Formula, Space group, System, Functional, Remark, Result, observed
L10 RhTi, -, -, r2SCAN, -, ρ 8.458 g/cc; mean nearest-neighbour distance 2.682 Å; ⟨d⟩ from the Rh site to its 8 NNs 2.682 Å, RhTi (phase not stated): density = 8.31 g/cm³
GaPbF5, "C2/c, #15", -, r2SCAN, -, median of the optical transition energies 9.693 eV, -
α-elemental nitrogen, "Pa-3, #205", "[001], [110] shear strain component = +0.75%", rev-vdW-DF2, -, strain energy Es 0.022 meV/atom; shear stress τ 0.017 GPa, -
Cu2SrGeSb2, "P-3m1, #164", "(0001)-plane biaxial strain: +2%, cell clamped out of plane", HSE06, -, calculated band gap Eg 0.0 eV, -
PdSn4, Ccce, "+3% biaxial strain in the (001) plane, other dimensions held", r2SCAN, -, mean nearest-neighbour distance 2.843 Å; minimum first-shell distance around Sn 2.843 Å; longest Sn bond length in the first coordination shell 2.856 Å, -
Ge5SSe3Te, I4mm, -, mBEEF, -, electron effective mass 0.22 m_0, -
PbVO2, "R-3m, #166", -, HSE06, -, magnetic moment 0.5 Bohr magnetons per atom, -
Ni3Co3Pd, "R3m, #160", -, SevenNet-0 (machine-learned potential), -, C44 50.61 GPa; Poisson's ratio (Voigt–Reuss–Hill average) 0.370; longitudinal acoustic velocity (polycrystalline average) 5.673 km/s; transverse sound velocity vt of the polycrystalline aggregate 2.578 km/s; Debye temperature from elastic constants 380.4 K, -
Co5Ni3Cu2, Amm2, -, PBEsol, -, magnetic moment 1.0 Bohr magnetons per atom, -
CaAg2SiS4, "Pmn2_1, #31", -, PET-OMAD-S (machine-learned potential), -, softest optical mode frequency at q = 0 (negative if unstable) 30.88 cm-1, -
YInMn2O7, Imma, -, PBEsol+DMFT, -, maximum PM-phase persistent d-shell moment 2.979 μB; max. instantaneous d moment 3.179 μB, -
Sn3Ba8GeP8, "P1, #1", -1.6% (001) biaxial strain, PBEsol, -, electron effective mass 0.45 m_0, -
CdBaAsF, "P4/nmm, #129", "uniaxially strained by +1.5% along [001], zero transverse strain", PBEsol, -, mean nearest-neighbour distance 2.713 Å; minimum first-shell distance around Ba 2.650 Å; longest Ba bond length in the first coordination shell 2.650 Å, -
C12H14N4O6Zn, "P-1, #2", -, r2SCAN+D3(BJ), without LO-TO splitting, top zone-centre optical mode 3429 cm-1, -
Pt3Fe, "I4/mmm, #139", "(001)-plane biaxial strain: +1.5%, cell clamped out of plane", r2SCAN+rVV10, -, average DOS within approximately ±0.2 eV of the Fermi level 0.826 states/eV per atom; ⟨vF⟩ 3.251 10⁵ m/s; spin polarization ratio near the Fermi energy -20.32 %; largest on-site spin moment 3.509 μB; atomic orbital magnetic moment (most magnetic element) 0.091 μB; strain energy Es 10.68 meV/atom, "unstrained Pt3Fe (Pm-3m): ordered moment = 3.3 μB (for Fe, neutron diffraction)"
CuK5Sb2, "R-3m, #166", -, HSE06, -, calculated band gap Eg 1.4 eV, -
MnFe3Ni3, R3m, -, PBEsol+DMFT, -, maximum PM-phase persistent d-shell moment 1.339 μB; max. instantaneous d moment 2.185 μB; quasiparticle mass enhancement 1/Z 2.249, -
Au3NO3Se, "R3c, #161", -, M06-2X, -, calculated band gap Eg 4.3 eV, -
InAlB2N4, I-42m, -, r2SCAN, -, Voigt–Reuss–Hill shear modulus 146.3 GPa; polycrystalline Young's modulus (Hill) 366.1 GPa; C11 367.8 GPa; C12 174.3 GPa; C13 166.9 GPa, -
PdO2F5, P1, at 1.5 GPa, PBEsol+DMFT, -, maximum PM-phase persistent d-shell moment 0.034 μB; max. instantaneous d moment 1.021 μB; quasiparticle mass enhancement 1/Z 1.004, -
Pd7Ni3, C2/m, -, MACE-MPA-0 (machine-learned potential), -, E_form 0.0 eV atom⁻¹, -
GaAg3Ca2, "R-3m, #166", -, SevenNet-l3i5 (machine-learned potential), -, B0 57 GPa, -
Na2TlInBr4, P2/m, P2/m order with 62% unlike pairs, PBEsol, -, relative energy taking the P2/m atomic ordering with 46% unlike-species pairs as zero 23.60 meV/atom, -
L10 iron platinum, "P4/mmm, #123", at a pressure of 2 GPa, PBEsol+DMFT, -, calculated band gap Eg 0.0 eV, -